First-principles data

GGA-PBE run on β-CuCl, +1% biaxial strain parallel to (0001), zero out-of-plane strain (remark: without LO-TO splitting) finished: highest Γ-point phonon frequency = 237 cm-1; vs measured: unstrained CuCl (F-43m): highest zone-centre phonon = 166 cm⁻¹ (4.2 K, inelastic neutron scattering)
SevenNet-0 (machine-learned potential) run on Mg3HgO4 (P2/m) (remark: without LO-TO splitting) finished: highest Γ-point phonon frequency = 568 cm-1
GGA-PBEsol run on monoclinic GeSi7 (Pm), +2.4% [001] uniaxial strain (remark: without LO-TO splitting) finished: highest Γ-point phonon frequency = 493 cm-1
PET-MAD-S 1.6 (machine-learned potential) run on Ta2HfSnS4 (P-6m2) (remark: without LO-TO splitting) finished: highest Γ-point phonon frequency = 409 cm-1
CHGNet 0.3.0 (machine-learned potential) run on monoclinic Hg2Mn3O8 (C2/m) (remark: without LO-TO splitting) finished: highest Γ-point phonon frequency = 527 cm-1
LDA run on cubic CuPtSb (F-43m) (remark: without LO-TO splitting) finished: highest Γ-point phonon frequency = 185 cm-1
PET-MAD-S 1.6+D3(BJ) (machine-learned potential) run on orthorhombic Rb2Au2I3Cl3 (Fmm2) (remark: without LO-TO splitting) finished: highest Γ-point phonon frequency = 336 cm-1
r²SCAN run on akimotoite (MgSiO3), +3% biaxial strain parallel to (0001) (remark: without LO-TO splitting) finished: highest Γ-point phonon frequency = 764 cm-1; vs measured: unstrained MgSiO3 (R-3): highest zone-centre phonon = 802 cm⁻¹ (powder, 293 K, Raman spectroscopy)
rev-vdW-DF2 run on PtS, two-dimensional structure (remark: without LO-TO splitting) finished: highest Γ-point phonon frequency = 324 cm-1
GGA-PBE run on WS2, two-dimensional structure, +0.8% in-plane uniaxial strain perpendicular to the shortest lattice vector (remark: without LO-TO splitting) finished: highest Γ-point phonon frequency = 424 cm-1
GGA-PBE run on rhombohedral perovskite KNbO3, -2% [0001] uniaxial strain (remark: without LO-TO splitting) finished: highest Γ-point phonon frequency = 567 cm-1; vs measured: unstrained KNbO3 (R3m): highest zone-centre phonon = 600 cm⁻¹ (A1(TO) frequency)
MACE-MPA-0 (machine-learned potential) run on orthorhombic CuBiNb2O6 (Pmm2) (remark: without LO-TO splitting) finished: highest Γ-point phonon frequency = 612 cm-1
GGA-PBEsol run on cubic Lu2Si2O7 (Fd-3m) (remark: without LO-TO splitting) finished: highest Γ-point phonon frequency = 787 cm-1
PET-OMAD-S (machine-learned potential) run on HfTaTi2Si4 (Pm) (remark: without LO-TO splitting) finished: highest Γ-point phonon frequency = 447 cm-1
PBE+D3 run on Al2AsSb (R3m), -0.75% biaxial strain in the (0001) plane (remark: without LO-TO splitting) finished: highest Γ-point phonon frequency = 359 cm-1
GGA-PBEsol run on wolframite-type ScTaO4 (P2/c), -3% biaxial strain parallel to (001) (remark: without LO-TO splitting) finished: highest Γ-point phonon frequency = 852 cm-1
SevenNet-0 (machine-learned potential) run on cubic NaTaO3 (Pm-3m), +2% biaxial strain parallel to (001) (remark: without LO-TO splitting) finished: highest Γ-point phonon frequency = 548 cm-1
r²SCAN run on cubic BaCaZr2O6 (Fm-3m) (remark: without LO-TO splitting) finished: highest Γ-point phonon frequency = 844 cm-1
GGA-PBE run on orthorhombic HfWSiPd (Pmmm) (remark: without LO-TO splitting) finished: highest Γ-point phonon frequency = 266 cm-1
PBE+D3 run on InAlSb2 (R3m), +6.75% shear strain between [11-20] and [0001] (remark: without LO-TO splitting) finished: highest Γ-point phonon frequency = 306 cm-1
PET-OMat-S+D3(BJ) (machine-learned potential) run on gamma-InSe, +3% [0001] uniaxial strain (remark: without LO-TO splitting) finished: highest Γ-point phonon frequency = 221 cm-1; vs measured: unstrained InSe (gamma (layered), R3m): highest zone-centre phonon = 227 cm⁻¹ (Raman)
MEAM (force field) run on hcp Al (P6_3/mmc), -2.4% biaxial strain parallel to (0001), zero out-of-plane strain (remark: without LO-TO splitting) finished: highest Γ-point phonon frequency = 314 cm-1
PET-OMAD-S+D3(BJ) (machine-learned potential) run on tetragonal KMgScN2 (P-4m2) (remark: without LO-TO splitting) finished: highest Γ-point phonon frequency = 528 cm-1
PET-MAD-S 1.6 (machine-learned potential) run on orthorhombic AlCu (Pmmn), +3.6% biaxial strain parallel to (010) (remark: without LO-TO splitting) finished: highest Γ-point phonon frequency = 323 cm-1
SevenNet-l3i5 (machine-learned potential) run on orthorhombic Zr4TiO10 (Immm) (remark: without LO-TO splitting) finished: highest Γ-point phonon frequency = 644 cm-1
SevenNet-l3i5 (machine-learned potential) run on Ba2AgSb (Fm-3m), -1.5% biaxial strain in the (001) plane (remark: without LO-TO splitting) finished: highest Γ-point phonon frequency = 75 cm-1
PET-OMat-S (machine-learned potential) run on orthorhombic TiO2 (Pnma) (remark: without LO-TO splitting) finished: highest Γ-point phonon frequency = 979 cm-1; vs measured: TiO2 (rutile, P42/mnm): highest zone-centre phonon = 826 cm⁻¹ (B2g, highest Raman-active mode)
LDA run on WSeTe, sheet, +2.4% biaxial strain in its plane (remark: without LO-TO splitting) finished: highest Γ-point phonon frequency = 281 cm-1
PET-OMAD-S (machine-learned potential) run on CaF2 (Fm-3m) (remark: without LO-TO splitting) finished: highest Γ-point phonon frequency = 317 cm-1; vs measured: highest zone-centre phonon = 320 cm⁻¹ (fluorite, Raman spectroscopy)
GGA-PBEsol run on trigonal GaAlNP (P3m1) (remark: without LO-TO splitting) finished: highest Γ-point phonon frequency = 660 cm-1
GGA-PBEsol run on orthorhombic SiGe (Pmma) (remark: without LO-TO splitting) finished: highest Γ-point phonon frequency = 480 cm-1; vs measured: Si0.5Ge0.5 (diamond-type random alloy, Fd-3m): highest zone-centre phonon = 490 cm⁻¹ (film, 300 K, Raman scattering)
GGA-PBEsol run on trigonal YCuTe2 (P3m1), +2.4% biaxial strain parallel to (10-10), zero out-of-plane strain (remark: without LO-TO splitting) finished: highest Γ-point phonon frequency = 174 cm-1